Computed values

Task: estimate the BEEF-vdW result for LiCo2IO6 (R3) (+1.5% biaxial strain in the (10-10) plane, other dimensions held).
Answer: calculated band gap 0.27 eV

Task: estimate the HSE06+BSE result for KAg2SbCl6 (R3).
Answer: binding energy of the lowest direct exciton 0.854 eV, energy of the lowest bright exciton 3.272 eV and refractive index at 589 nm with excitons 2.117

Task: estimate the r2SCAN meta-GGA result for In3GaAl2Sb6 (Pm).
Answer: volume 32.1 Å³ per atom

Task: estimate the HISS result for TiTaCu5Pt (Pmm2) (-2.4% biaxial strain in the (001) plane).
Answer: calculated band gap 0.00 eV

Q: What does HSE12 give for CaTeF6 (Immm) (on the lattice of SrTeF6)?
A: The calculated band gap is 6.05 eV.

Task: estimate the r2SCAN meta-GGA result for Lu3RuGa2Zn3 (P-62m) (on the lattice of Sc3RuGa2Zn3) (remark: doubtful).
Answer: shear modulus (Hill average) 35.86 GPa, Young's modulus (Hill average) 97.97 GPa, Poisson's ratio (Hill average) 0.366, longitudinal speed of sound in a polycrystal 4.066 km/s, transverse speed of sound in a polycrystal 1.869 km/s and elastic Debye temperature 242.5 K

Task: estimate the DFT (PBEsol) result for GaAlSTeSe (P1) (P1 order with 43% unlike pairs).
Answer: energy of formation -0.60 eV per atom

Q: What does HSE06 hybrid DFT give for Cu2GeO3 (Cm) (remark: doubtful)?
A: The calculated smallest direct gap is 0.480 eV.

Task: estimate the DFT (PBEsol) result for K2CdGeTe4 (I-42m).
Answer: mean electron mass 0.28 electron masses

Task: estimate the DFT (PBEsol) result for MoTa2Nb4 (C2/m) (at 9 GPa).
Answer: volume 16.5 Å³ per atom

Q: What does DFT (PBEsol) give for AuPb (P6_3/mmc)?
A: The lowest optical phonon at the zone centre (negative if imaginary) is 60.13 cm⁻¹.

Task: estimate the r²SCAN+rVV10 result for thallous fluoride (Cmcm).
Answer: volume 21.7 Å³ per atom
Measurements on TlF (Pma2) find a volume of 20.52 Å³/atom (diffraction).